Computed values

Ca<sub>2</sub>CoLa<sub>4</sub>Ni<sub>3</sub> [#8], +2% biaxial strain parallel to (001), zero out-of-plane strain
functional: r2SCAN
mean distance to the nearest neighbour: 2.883 Å
shortest distance from Ca to its first shell of neighbours: 3.412 Å
longest distance from Ca to its first shell of neighbours: 3.517 Å

Ge<sub>2</sub>Pb<sub>3</sub>Sn [#44]
functional: AM05
volume: 34.1 Å³/atom

2H-NbS2 [P63/mmc], -2.4% biaxial strain in the (0001) plane
functional: rVV10
volume: 19.0 Å³/atom

AlTa<sub>2</sub> [#139]
functional: r2SCAN
volume: 17.3 Å³/atom

copper aluminum telluride [#160], under uniaxial strain of +3% in the [1-100] direction
functional: PET-OMAD-S (machine-learned potential)
energy relative to the unstrained cell: 4.298 meV/atom
uniaxial stress, positive in tension: 1.731 GPa

AgCuGa2S2Te2 [C2]
functional: r2SCAN
remark: without LO-TO splitting
highest zone-center phonon: 315 cm-1

BaMg<sub>3</sub>N<sub>4</sub>Sn [#8]
functional: r2SCAN
remark: without LO-TO splitting
highest zone-center phonon: 685 cm-1

Ba<sub>2</sub>CuF<sub>2</sub>O<sub>2</sub> [#139], strained +5.4% in shear between [110] and [001]
functional: HSE06
lowest optical phonon at the zone centre (negative if imaginary): 81.34 cm⁻¹

As<sub>3</sub>PSn<sub>4</sub>Sr<sub>4</sub> [#8]
functional: PBEsol
remark: doubtful: the cell and its end members may not have kept one structure
energy of mixing from SrSnAs and SrSnP in the Cmcm structure: 5.455 meV/atom

TaTiN2 [P31m]
functional: PBEsol
density of states within about 0.4 eV of the Fermi level: 0.413 states/eV per atom
shear modulus (Hill average): 149.1 GPa
Young's modulus (Hill average): 380.3 GPa
elastic constant C11: 475.6 GPa
elastic constant C12: 217.2 GPa
elastic constant C13: 137.7 GPa

Pt4Se3S5 [P3m1]
functional: HSE06+D3(BJ)
remark: doubtful: it relaxed to a cell whose proportions differ from the given one's by over 8%
calculated band gap: 0.09 eV

AlPdTi [#194]
functional: vdW-DF3-opt1
density of states within about 0.2 eV of the Fermi level: 0.741 states/eV per atom

copper metasilicate [#51]
functional: rVV10
remark: not the ground state
formation energy: -1.95 eV/atom

IrMo [#123]
functional: HSE12s
remark: without LO-TO splitting
highest zone-center phonon: 172 cm-1

Ag4Zn2Al [I4/mmm]
functional: HSE06
calculated band gap: 0.00 eV

AlGa<sub>2</sub>InP<sub>4</sub> [#115], +0.5% isotropic strain within the (001) plane
functional: revM06
calculated band gap: 3.35 eV

α-tellurium dioxide, under uniaxial strain of -1.2% in the [100] direction
functional: PBEsol
remark: without LO-TO splitting
highest zone-center phonon: 723 cm-1
experimental value: unstrained TeO2 (alpha-TeO2 tetragonal, P41212): highest zone-centre phonon = 784 cm⁻¹ (single crystal, polarized Raman)

GeRhRuTi [#216]
functional: PBEsol
volume: 13.8 Å³/atom

Mg<sub>2</sub>SeTe [#156]
functional: r2SCAN
bulk modulus: 43 GPa

Au<sub>2</sub>CaSrZn [#44]
functional: r2SCAN
longest distance from Sr to its first shell of neighbours: 3.932 Å

Mg<sub>4</sub>O<sub>8</sub>SiTi [#216]
functional: rigid-ion Morse (force field)
volume: 10.3 Å³/atom

CoRhTa [#12], -1% isotropic strain within the (001) plane
functional: r2SCAN
density of states within about 0.2 eV of the Fermi level: 0.685 states/eV per atom
energy relative to the unstrained cell: 3.918 meV/atom
mean in-plane stress, positive in tension: -4.696 GPa

BaGa<sub>3</sub>Rh [#107]
functional: PBEsol
volume: 20.9 Å³/atom

AlGaLu<sub>6</sub>N<sub>2</sub> [#225], cell parameters taken from Sc<sub>6</sub>AlGaN<sub>2</sub>
functional: PBEsol
lowest optical phonon at the zone centre (negative if imaginary): 33.89 cm⁻¹

GeSn6C [P3m1], +2.4% biaxial strain in the (0001) plane
functional: PET-MAD-S 1.6 (machine-learned potential)
energy relative to the unstrained cell: 7.827 meV/atom
mean in-plane stress, positive in tension: 1.800 GPa

RuTeY<sub>2</sub> [#166]
functional: LDA
remark: doubtful: it includes the strain energy of another functional's geometry
formation energy: -0.62 eV/atom

L12 trinickel aluminide, under uniaxial strain of -1% in the [001] direction
functional: HSE06
calculated band gap: 0.00 eV
experimental value: unstrained Ni3Al (Cu3Au type, Pm-3m): band gap = 0 eV (a metal, no gap)

ClCsHRb [#160]
functional: LDA
remark: doubtful
hole mass (harmonic mean over directions): 3.728 m_e

Li4BaP2 [R-3m]
functional: PBEsol
elastic constant C13: 13.37 GPa
elastic constant C33: 97.48 GPa
elastic constant C44: 26.20 GPa
Poisson's ratio (Hill average): 0.189
longitudinal speed of sound in a polycrystal: 5.445 km/s
transverse speed of sound in a polycrystal: 3.373 km/s

AlHSSi<sub>2</sub> [#156]
functional: TASK
calculated smallest direct gap: 2.784 eV

Pb<sub>4</sub>Se<sub>3</sub>Te<sub>3</sub>Zn<sub>2</sub> [#8], cell parameters taken from Pb<sub>4</sub>Cd<sub>2</sub>Se<sub>3</sub>Te<sub>3</sub>
functional: HSE06
calculated band gap: 0.82 eV

Na<sub>2</sub>HOBr [P2<sub>1</sub>/m]
functional: PBEsol
formation energy: -1.49 eV/atom